DFT-r2SCAN run on IrSi (#14), under biaxial strain of +1.2% in the (001) plane finished: atomic volume = 13.9 Å³ per atom; vs experiment: unstrained IrSi (Pnma): volume 13.99 Å³/atom (diffraction)
PBEsol+D3 run on MgGeAs2 (#115) finished: near-Fermi-level density of states (DOS, window half-width ≈ 0.2 eV) = 0.153 states/eV per atom, average Fermi velocity = 2.866 10⁵ m/s
PET-OMat-S (machine-learned potential) run on KCu4Bi3 (#123) finished: atomic volume = 23.6 Å³ per atom
DD-r2SCANH run on K2SrPbI6 (#225) finished: theoretical Eg = 4.98 eV
DFT-PBEsol run on Sr3Cu2Sn2 (Immm) finished: enthalpy of formation = -0.40 eV atom⁻¹
CHGNet 0.3.0 (machine-learned potential) run on Hf5N4 (I4/m), -3.6% biaxial strain in the (110) plane finished: atomic volume = 12.5 Å³ per atom
DFT-PBEsol run on Mg5CuNi2O8 (#123) finished: near-Fermi-level density of states (DOS, window half-width ≈ 0.4 eV) = 0.213 states/eV per atom, spin polarisation near the Fermi level = -9.15 %, largest atomic spin magnetic moment = 1.451 μ_B
DFT-PBEsol run on BaScPd2Sb2 (#164) finished: near-Fermi-level density of states (DOS, window half-width ≈ 0.2 eV) = 0.405 states/eV per atom
DFT (LDA) run on Zr3HfSe2Te6 (#10), under biaxial strain of +2.4% in the (010) plane finished: near-Fermi-level density of states (DOS, window half-width ≈ 0.4 eV) = 0.291 states/eV per atom
DFT-HSE06 run on VZrS2Se2 (#164), at 3 GPa finished: total magnetic moment per atom = 0.18 μ_B/atom
PBEsol+D3(BJ) run on In3GaTeSe3 (R3m) (remark: doubtful: it includes the strain energy of another functional's geometry) finished: enthalpy of formation = -0.37 eV atom⁻¹
revPBE0 run on Ba5Se4Te (I4/m), on the lattice of Sr5Se4Te finished: theoretical direct band gap = 3.030 eV
DFT-HSE06 run on Cd3Se2Te (#164) finished: theoretical Eg = 0.00 eV
PET-OMAD-S (machine-learned potential) run on filled skutterudite LaRu4Sb12, +1.5% uniaxial deformation along [001] finished: atomic volume = 23.6 Å³ per atom
DFT-PBEsol run on LaAu4Al3 (P4/mmm) finished: enthalpy of formation = -0.56 eV atom⁻¹
DFT-PBEsol run on TiMo2Si3C6 (#156) finished: atomic volume = 11.4 Å³ per atom
vdW-DF2 run on Cd8SeTe7 (#42) (remark: doubtful: it includes the strain energy of another functional's geometry) finished: enthalpy of formation = -0.42 eV atom⁻¹
M08-SO run on HgCdSTe (#160), (0001)-plane biaxial strain: +2%, cell clamped out of plane finished: theoretical Eg = 1.59 eV
PBEsol+DMFT run on BaSrTiRuO6 (F-43m), +4.5% uniaxial strain along [111], other dimensions held finished: long-time d-shell moment in the paramagnet (maximum over sites) = 1.610 μ_B, instantaneous d-shell moment (maximum over sites) = 2.024 μ_B
TASK run on wurtzite GaAs (P63mc) finished: theoretical Eg = 1.51 eV; vs experiment: GaAs (phase not stated): band gap 1.4 eV (direct, absorption edge)
PET-OMat-S (machine-learned potential) run on Zr2IrCo3 (#166) finished: atomic volume = 14.6 Å³ per atom
DFT-PBEsol run on HgCoS2 (#194) finished: atomic volume = 17.7 Å³ per atom
vdW-DF2 run on CdO (#225) finished: atomic volume = 14.6 Å³ per atom; vs experiment: volume 12.94 Å³/atom (diffraction)
PET-OMat-S (machine-learned potential) run on Mn5Pd (#164) finished: Hill-averaged shear modulus GH = 80.28 GPa, E_VRH = 198.2 GPa, elastic stiffness constant C11 = 250.4 GPa, elastic stiffness constant C12 = 50.28 GPa, elastic stiffness constant C13 = 54.66 GPa, elastic stiffness constant C33 = 304.4 GPa